DFT results

PbSi3CGe3 [Amm2]; PET-OMAD-S (machine-learned potential); shear modulus (Hill average) 20.57 GPa; Young's modulus (Hill average) 56.50 GPa; Poisson's ratio (Hill average) 0.373; longitudinal speed of sound in a polycrystal 4.216 km/s; transverse speed of sound in a polycrystal 1.895 km/s; elastic Debye temperature 238.9 K
β-Y2Si2O7; PBEsol; shear modulus (Hill average) 59.50 GPa; Young's modulus (Hill average) 157.0 GPa; Poisson's ratio (Hill average) 0.319; longitudinal speed of sound in a polycrystal 7.458 km/s; transverse speed of sound in a polycrystal 3.842 km/s; elastic Debye temperature 545.4 K [experimental value: shear modulus 65 GPa, Young's modulus 188 GPa (beta (type C), ceramic, 300 K, nanoindentation), Poisson's ratio 0.32]
CaHfIrAl [F-43m, #216]; BEEF-vdW; shear modulus (Hill average) 52.53 GPa; Young's modulus (Hill average) 137.7 GPa; elastic constant C11 179.4 GPa; elastic constant C12 92.04 GPa; elastic constant C44 59.44 GPa
CdHg2Zn2Se5 [R3m, #160]; Stillinger-Weber (force field); shear modulus (Hill average) 24.31 GPa; Young's modulus (Hill average) 64.00 GPa; elastic constant C11 100.8 GPa; elastic constant C12 44.00 GPa; elastic constant C13 36.72 GPa; elastic constant C33 88.02 GPa
ScGa2AlO6 [R-3, #148]; MACE-MPA-0 (machine-learned potential); shear modulus (Hill average) 90.88 GPa; Young's modulus (Hill average) 229.7 GPa; elastic constant C11 347.3 GPa; elastic constant C12 133.0 GPa; elastic constant C13 69.88 GPa; elastic constant C33 254.0 GPa
Ti3Fe3Ir3InGa2 [Imm2, #44]; MACE-MPA-0 (machine-learned potential); shear modulus (Hill average) 71.83 GPa; Young's modulus (Hill average) 189.7 GPa; highest zone-centre vibration of the computed cell 238.1 cm⁻¹; energy of mixing from TiFeIrGa and TiFeIrIn in the F-43m structure 10.47 meV/atom; Poisson's ratio (Hill average) 0.320; longitudinal speed of sound in a polycrystal 4.940 km/s
Li2Ba2SbAs [P-6m2, #187]; PET-OMat-S+D3(BJ) (machine-learned potential); shear modulus (Hill average) 26.19 GPa; Young's modulus (Hill average) 62.88 GPa; elastic constant C11 74.17 GPa; elastic constant C12 14.99 GPa; elastic constant C13 22.87 GPa; elastic constant C33 48.61 GPa
CsCdInBr2Cl4 [C2]; PBEsol; shear modulus (Hill average) 5.19 GPa; Young's modulus (Hill average) 13.97 GPa; Poisson's ratio (Hill average) 0.346; longitudinal speed of sound in a polycrystal 2.501 km/s; transverse speed of sound in a polycrystal 1.212 km/s
InGa5Te4 [Cm, #8]; MACE-MPA-0 (machine-learned potential); shear modulus (Hill average) 17.45 GPa; Young's modulus (Hill average) 43.17 GPa; highest zone-centre vibration of the computed cell 134.8 cm⁻¹; energy of mixing from In3Te2 and Ga3Te2 in the R-3m structure 6.283 meV/atom; Poisson's ratio (Hill average) 0.237; longitudinal speed of sound in a polycrystal 2.894 km/s
Ti2SnPtS8 [P3m1]; rVV10; shear modulus (Hill average) 25.15 GPa; Young's modulus (Hill average) 63.14 GPa; elastic constant C11 140.4 GPa; elastic constant C12 37.15 GPa; elastic constant C13 17.63 GPa; elastic constant C33 39.54 GPa
Mg4ZnCdSe6 [P1, #1]; MACE-MPA-0+D3(BJ) (machine-learned potential); shear modulus (Hill average) 17.04 GPa; Young's modulus (Hill average) 46.01 GPa; highest zone-centre vibration of the computed cell 288.2 cm⁻¹; energy of mixing from Mg2CdSe3 and Mg2ZnSe3 in the Cc structure 2.414 meV/atom; Poisson's ratio (Hill average) 0.350; longitudinal speed of sound in a polycrystal 4.298 km/s
Ti3Cu [Fm-3m]; MACE-MPA-0 (machine-learned potential); shear modulus (Hill average) 31.88 GPa; Young's modulus (Hill average) 86.64 GPa; elastic constant C11 123.0 GPa; elastic constant C12 91.99 GPa; elastic constant C44 51.40 GPa; Poisson's ratio (Hill average) 0.359
antifluorite Na2O; PET-OMAD-S (machine-learned potential); shear modulus (Hill average) 29.85 GPa; Young's modulus (Hill average) 74.45 GPa; elastic constant C11 105.7 GPa; elastic constant C12 20.82 GPa; elastic constant C44 23.51 GPa; highest zone-centre vibration of the computed cell 343.3 cm⁻¹
Pt3AuAl8 [Pm-3m, #221]; PET-MAD-S 1.6 (machine-learned potential); shear modulus (Hill average) 34.04 GPa; Young's modulus (Hill average) 92.92 GPa; highest zone-centre vibration of the computed cell 319.2 cm⁻¹; energy of mixing from AuAl2 and PtAl2 in the Fm-3m structure -3.002 meV/atom; Poisson's ratio (Hill average) 0.365; longitudinal speed of sound in a polycrystal 4.492 km/s
Zr3Se2S [R32, #155]; PET-OMAD-S (machine-learned potential); shear modulus (Hill average) 82.86 GPa; Young's modulus (Hill average) 204.3 GPa; highest zone-centre vibration of the computed cell 298.2 cm⁻¹; energy of mixing from ZrS and ZrSe in the P-6m2 structure 18.12 meV/atom; Poisson's ratio (Hill average) 0.233; longitudinal speed of sound in a polycrystal 5.890 km/s
BNbO4 [I-4]; PBEsol; shear modulus (Hill average) 34.88 GPa; Young's modulus (Hill average) 95.65 GPa; elastic constant C11 175.8 GPa; elastic constant C12 85.98 GPa; elastic constant C13 108.3 GPa
NaAlSnTe2Se2 [C2]; PET-OMat-S (machine-learned potential); shear modulus (Hill average) 8.18 GPa; Young's modulus (Hill average) 20.63 GPa; highest zone-centre vibration of the computed cell 357.4 cm⁻¹; energy of mixing from NaAlSnSe4 and NaAlSnTe4 in the I-4 structure -0.474 meV/atom; Poisson's ratio (Hill average) 0.260; longitudinal speed of sound in a polycrystal 2.513 km/s
B7P4Sb3 [R3m, #160]; PET-OMAD-S (machine-learned potential); shear modulus (Hill average) 95.30 GPa; Young's modulus (Hill average) 230.6 GPa; elastic constant C11 267.2 GPa; elastic constant C12 69.82 GPa; elastic constant C13 53.40 GPa; elastic constant C33 305.3 GPa
AlGa2PAs2 [I-4m2, #119]; GFN1-xTB (tight binding); shear modulus (Hill average) 31.78 GPa; Young's modulus (Hill average) 81.71 GPa; elastic constant C11 112.2 GPa; elastic constant C12 29.67 GPa; elastic constant C13 48.83 GPa; elastic constant C33 92.17 GPa
Nb2VS3 [R32, #155]; PET-OMAD-S (machine-learned potential); shear modulus (Hill average) 86.74 GPa; Young's modulus (Hill average) 222.6 GPa; highest zone-centre vibration of the computed cell 396.0 cm⁻¹; energy of mixing from NbS and VS in the P-6m2 structure 27.32 meV/atom; Poisson's ratio (Hill average) 0.283; longitudinal speed of sound in a polycrystal 6.708 km/s
BaCaGe4Se10 [P1]; SevenNet-l3i5 (machine-learned potential); shear modulus (Hill average) 10.04 GPa; Young's modulus (Hill average) 26.34 GPa; Poisson's ratio (Hill average) 0.312; longitudinal speed of sound in a polycrystal 2.849 km/s; transverse speed of sound in a polycrystal 1.490 km/s; elastic Debye temperature 161.8 K
Al7P3As3Sb [R3m, #160]; PBEsol; shear modulus (Hill average) 39.79 GPa; Young's modulus (Hill average) 101.2 GPa; elastic constant C11 134.6 GPa; elastic constant C12 47.09 GPa; elastic constant C13 39.41 GPa; elastic constant C33 145.4 GPa
Al4PAs2Sb [P-4m2]; PBEsol; shear modulus (Hill average) 37.20 GPa; Young's modulus (Hill average) 94.78 GPa; elastic constant C11 127.9 GPa; elastic constant C12 30.09 GPa; elastic constant C13 53.00 GPa
W3MoC4 [P-6m2, #187]; PET-OMat-S (machine-learned potential); shear modulus (Hill average) 255.3 GPa; Young's modulus (Hill average) 622.3 GPa; elastic constant C11 674.0 GPa; elastic constant C12 198.4 GPa; elastic constant C13 172.4 GPa; elastic constant C33 904.9 GPa